Calculated properties

Within PBEsol, ordered Mg₀.₅Cd₀.₂₅Zn₀.₂₅O (space group Pm) is found to have a lowest ω_opt(Γ) (< 0 if imaginary) of 75.07 cm-1.
Mg2Si (space group Fm-3m) was studied in PW91, where its lowest ω_opt(Γ) (< 0 if imaginary) equals 250.5 cm-1.
Al₃C₄Nb₂ (space group P6₃/mmc) was studied in SevenNet-l3i5 (machine-learned potential), where its lowest ω_opt(Γ) (< 0 if imaginary) equals 51.16 cm-1.
AsBi₃Ga₂In₂ (space group R3m) was studied in PBE+D3(BJ), where its lowest ω_opt(Γ) (< 0 if imaginary) equals 25.04 cm-1.
Within PBE, PtMn (space group P4/mmm) (remark: not the ground state) is found to have a lowest ω_opt(Γ) (< 0 if imaginary) of 175.0 cm-1.
Al₂InN₆Y₃ (space group P31m) was studied in PET-OMat-S (machine-learned potential), where its lowest ω_opt(Γ) (< 0 if imaginary) equals 115.5 cm-1.
Within PET-OMat-S (machine-learned potential), Pb7Se6Te (space group C2/m) is found to have a lowest ω_opt(Γ) (< 0 if imaginary) of 18.87 cm-1.
Within GFN1-xTB (tight binding), O₂Ti (space group P3₂21) (biaxial ε∥ = +1.6%, (0001) plane) is found to have a lowest ω_opt(Γ) (< 0 if imaginary) of 49.07 cm-1.
cuprite (Cu₂O) (under biaxial strain of +2.4% in the (110) plane, other dimensions fixed) was studied in PBE, where its lowest ω_opt(Γ) (< 0 if imaginary) equals 70.77 cm-1.
Experiment gives unstrained Li3N (P6/mmm) a refractive index of 2.12 (at 589 nm, only one index listed). Li₃N (space group P6/mmm) (biaxial ε∥ = -1%, (0001) plane) was studied in PBE (remark: doubtful), where its lowest ω_opt(Γ) (< 0 if imaginary) equals -87.31 cm-1, its ε∞ (isotropic average) equals 5.881 and its n∞ (orientational average) equals 2.425.
anti-K2NiF4-type Bi₂Ca₄O was studied in r2SCAN, where its lowest ω_opt(Γ) (< 0 if imaginary) equals 57.23 cm-1.
AlGaInN₃ (space group P3m1) was studied in PBEsol, where its lowest ω_opt(Γ) (< 0 if imaginary) equals 87.51 cm-1.
Within LDA, Ba2TiRuO6 (space group P4/mmm) is found to have a lowest ω_opt(Γ) (< 0 if imaginary) of 107.5 cm-1.
In₃NaP₄Sr (space group P-43m) was studied in PET-OMAD-S+D3(BJ) (machine-learned potential), where its lowest ω_opt(Γ) (< 0 if imaginary) equals 61.97 cm-1.
Within PBE, WRuIr2O8 (space group Cmmm) is found to have a lowest ω_opt(Γ) (< 0 if imaginary) of -85.31 cm-1.
Li₃ScSrTe₄ (space group P-43m) was studied in PBE, where its lowest ω_opt(Γ) (< 0 if imaginary) equals 43.11 cm-1, its ε∞ (isotropic average) equals 5.415, its n∞ (orientational average) equals 2.327 and its refractive index difference ne − no equals 0.000.
Within PBEsol, Ga2PAs (space group Pmn21) (+1% biaxial strain in the (001) plane) is found to have a lowest ω_opt(Γ) (< 0 if imaginary) of 72.59 cm-1.
InNaO₂ (space group R-3m) was studied in PBE (remark: doubtful), where its lowest ω_opt(Γ) (< 0 if imaginary) equals 138.5 cm-1.
Within SevenNet-l3i5 (machine-learned potential), AgMgY₆ (space group P-6m2) is found to have a lowest ω_opt(Γ) (< 0 if imaginary) of -77.11 cm-1.
Within SevenNet-l3i5 (machine-learned potential), RbLaRu2O6 (space group P4/mmm) is found to have a lowest ω_opt(Γ) (< 0 if imaginary) of -33.56 cm-1.
O3-NaO₂Rh (biaxial ε∥ = -1.5%, (0001) plane) was studied in PBEsol, where its lowest ω_opt(Γ) (< 0 if imaginary) equals 179.2 cm-1, its ε∞ (isotropic average) equals 6.589 and its n∞ (orientational average) equals 2.567.
Within r2SCAN, CdPbSeTe (space group P3m1) is found to have a lowest ω_opt(Γ) (< 0 if imaginary) of 19.91 cm-1.
In the lab, unstrained CSi (4-layer polytype, P63mc) shows an electronic permittivity of 6.56 (in the basal plane, long-wavelength limit of Cauchy fit to measured indices). 4H-CSi (space group P6₃mc) (uniaxially strained by +1% along [0001], zero transverse strain) was studied in PBEsol, where its lowest ω_opt(Γ) (< 0 if imaginary) equals 188.5 cm-1 and its ε∞ (isotropic average) equals 7.212.
A 2D slab of Se₂Sn (isotropic in-plane strain of -1.2%) was studied in LDA, where its lowest ω_opt(Γ) (< 0 if imaginary) equals 112.6 cm-1.